DFT results

CdN3 (P2_1/c) by r2SCAN+D3(BJ) → average volume per atom 14.7 Å³ per atom
Hf4BP3 (Pm-3m), at 4.5 gigapascals by PET-OMAD-S (machine-learned potential) → average volume per atom 16.0 Å³ per atom
Cu2As2O7 (C2/m), -1.6% uniaxial strain along [001] by PET-OMat-S (machine-learned potential) → average volume per atom 13.2 Å³ per atom; vs experiment: unstrained Cu2As2O7 (C2/c): volume 12.40 Å³/atom (293 K, diffraction)
SrMg2Hg2 (I4/mmm) by MS-PBEl → average volume per atom 26.8 Å³ per atom
Ca3NiMnO6 (R-3c) by DFT (PBEsol) (remark: not the ground state) → average volume per atom 11.3 Å³ per atom
Ca8Pd5AuZn2 (Fmm2), Fmm2 order with 17% unlike pairs by r2SCAN meta-GGA → average volume per atom 24.3 Å³ per atom
Ga4Al3P2As5 (Imm2), at 1 gigapascals by PET-MAD-S 1.6 (machine-learned potential) → average volume per atom 21.8 Å³ per atom
VNi3Se4 (Ima2) by DFT (PBEsol) → average volume per atom 17.9 Å³ per atom